1. CdMn2O4 (I41/a): r2SCAN0 (remark: not the ground state) max. atomic spin moment ms 3.834 Bohr magnetons
2. Co₃Si₇Zr (R3̄c): GGA-PBE max. atomic spin moment ms 0.000 Bohr magnetons
3. CsI₃V (P6₃/mmc), ferromagnetic: DFT-LDA max. atomic spin moment ms 3.200 Bohr magnetons; vs experiment: CsI3V (CsNiCl3 type, P63/mmc): ordered moment = 1.64 μB (for V, neutron diffraction)
4. BaBi₂Mn₂ (I4/mmm), +3.6% equibiaxial strain in (100): GGA-PBEsol max. atomic spin moment ms 3.766 Bohr magnetons, elastic strain energy 15.68 meV atom⁻¹, mean in-plane stress σ∥ (positive = tensile) 2.573 GPa; vs experiment: unstrained BaBi2Mn2 (ThCr2Si2-type, I4/mmm): ordered moment = 3.83 μB (single crystal, for Mn, 4 K, single-crystal neutron diffraction)
5. Cs2MnS2 (Ibam): GGA-PBEsol max. atomic spin moment ms 4.014 Bohr magnetons
6. EuGe₂Ni₂ (I4/mmm), uniaxial [110] strain of -1.5%, laterally clamped: GGA-PBE max. atomic spin moment ms 6.445 Bohr magnetons, elastic strain energy 1.919 meV atom⁻¹, stress along the uniaxial loading direction (positive for tension) -2.159 GPa
7. CdMn2O5 (Cmcm): r2SCAN meta-GGA max. atomic spin moment ms 3.040 Bohr magnetons
8. Ba₄F₁₄Fe₃ (P6̄2m): PBE+U max. atomic spin moment ms 3.770 Bohr magnetons
9. AuLaNiTl₄ (Pnma): GGA-PBE max. atomic spin moment ms 0.000 Bohr magnetons
10. Fe₄O₇Rb₂Zn₂ (P4₂/mnm): PBE+U max. atomic spin moment ms 3.690 Bohr magnetons
11. CsNi₂O₁₈P₆ (C2/m): r2SCAN meta-GGA max. atomic spin moment ms 1.970 Bohr magnetons
12. MgO₆Sb₂V (R3): r2SCAN meta-GGA max. atomic spin moment ms 1.000 Bohr magnetons
13. Ag₅AsMnO₆ (P3̄1c): r2SCAN meta-GGA max. atomic spin moment ms 4.440 Bohr magnetons
14. CdNiO2 (R-3m), +2.4% biaxial strain in the (0001) plane: r2SCAN meta-GGA max. atomic spin moment ms 1.642 Bohr magnetons
15. Mn5Ni3O12 (Im-3): PBE+U max. atomic spin moment ms 4.660 Bohr magnetons
16. hexagonal gadolinium indate: PBE+U max. atomic spin moment ms 6.840 Bohr magnetons
17. As₂CoMnO₇ (C2): r2SCAN meta-GGA max. atomic spin moment ms 4.570 Bohr magnetons
18. Pt₂ReS₈Sn (Cm): HSE06 hybrid DFT max. atomic spin moment ms 1.843 Bohr magnetons
19. BaNiO₃Sr (Imm2): GGA-PBE max. atomic spin moment ms 0.130 Bohr magnetons
20. Ag₄Cr₃LiO₈ (R3̄m): r2SCAN meta-GGA max. atomic spin moment ms 2.870 Bohr magnetons
21. NbV (Pm-3m): DFT-LDA (remark: doubtful) max. atomic spin moment ms 0.000 Bohr magnetons
22. CrGeNbO₆Sr (F4̄3m): GGA-PBE max. atomic spin moment ms 2.622 Bohr magnetons
23. F₃LiV (R3̄), -0.5% equibiaxial strain in (0001): GGA-PBEsol max. atomic spin moment ms 2.262 Bohr magnetons, elastic strain energy 0.305 meV atom⁻¹, mean in-plane stress σ∥ (positive = tensile) -0.409 GPa
24. Ca₃NiO₆Ti (R3̄c): r2SCAN meta-GGA max. atomic spin moment ms 1.620 Bohr magnetons